Computed values

With PBEsol, we obtain for ordered W0.75Mo0.25O3 (I4mm) (-1% biaxial strain in the (001) plane) a calculated VBM–CBM gap of 0.34 eV.
With PBE, we obtain for Na4AsBr (I4/mmm) (-3% biaxial strain in the (001) plane, other dimensions held) a lowest optical-branch frequency at the BZ center (negative for an imaginary mode) of 49.49 cm-1.
With PBE, we obtain for PbGe2C3 (P3m1) a m_h* (harmonic average over directions) of 0.276 m0, a Hill-averaged shear modulus G_H of 100.2 GPa, an E_Hill of 237.8 GPa, a c11 of 270.6 GPa and a c12 of 58.84 GPa.
Calculations on Fe3Si (Fm-3m) with SevenNet-0 (machine-learned potential) (remark: without LO-TO splitting) yield a highest optical phonon frequency at Γ of 338 cm-1.
Calculations on Y2GeSnO7 (Cm) (-2.25% biaxial strain in the (010) plane) with optB88-vdW (remark: doubtful) yield a m_h* (harmonic average over directions) of 2.401 m0.
With PBE+U, we obtain for the europium rhenium boride Eu3ReB7 (Cmcm) a V/N of 12.9 Å³ per atom.
Calculations on ordered CdSe0.5Te0.5 (R3m) with HSEsol yield a calculated VBM–CBM gap of 0.86 eV.
With PET-MAD-S 1.6 (machine-learned potential), we obtain for In2NSb (P-4m2) a c44 of 25.09 GPa, an isotropic Poisson ratio (VRH) of 0.377, an aggregate compressional wave velocity V_P of 3.892 km s⁻¹, a polycrystalline transverse sound velocity of 1.732 km s⁻¹ and an elastic Debye temperature θ_D of 202.2 K.
Calculations on the indium gallium sulfide InGaS3 (R32) (+1.6% biaxial strain in the (0001) plane) with PBE yield a m_h* (harmonic average over directions) of 0.677 m0.
Calculations on the potassium lanthanum zirconium selenide KLaZr2Se6 (P4/mmm) with PET-OMat-S (machine-learned potential) (remark: without LO-TO splitting) yield a highest optical phonon frequency at Γ of 254 cm-1.
With PET-MAD-S 1.6 (machine-learned potential), we obtain for NASICON-type RbSn2P3O12 (+1.6% uniaxial strain along [0001], other dimensions held) a strain-induced change in total energy of 1.780 meV/atom and a σ_uniaxial (tensile > 0) of 2.638 GPa.
With LDA, we obtain for the barium zirconium titanium oxide Ba2ZrTiO6 (Fm-3m) (+1% uniaxial strain along [001]) a density of 6.375 g/cm³, an average nearest-neighbor distance ⟨d_NN⟩ of 2.152 Å, a minimum first-shell distance around Zr of 2.078 Å, a distance from zirconium to the furthest atom in its first coordination sphere of 2.098 Å and a strain averaged over the two transverse directions of -0.220 %.
With PBE, we obtain for the bismuth aluminum oxide BiAlO3 (R3m) a calculated VBM–CBM gap of 2.54 eV.
Calculations on the nickel mercury oxide Ni3HgO4 (Pm-3n) with PBE yield an enthalpy of formation of -0.51 eV/atom.
Calculations on the molybdenum chromium oxide MoCrO6 (Pm) with PBE+D3(BJ) (remark: doubtful) yield an electron band mass of 3.23 m0.
Calculations on the calcium cadmium phosphide CaCd2P2 (P-3m1) with PBEsol yield a V/N of 21.7 Å³ per atom. Measurements on CaCd2P2 (P-3m1) find a volume of 22.28 Å³/atom (diffraction).